Computed values

formula	space group	case	functional	average volume per atom [A^3/atom]	experimental value
SnTe	Pnma	-	r2SCAN meta-GGA	33	SnTe (Fm-3m): volume = 31.55 Å³/atom (diffraction)
rhombohedral Ca3SiO5	R3m	+1% uniaxial strain along [0001]	PET-MAD-S 1.6+D3(BJ) (machine-learned potential)	14	unstrained Ca3SiO5 (R3m): volume = 13.10 Å³/atom (diffraction)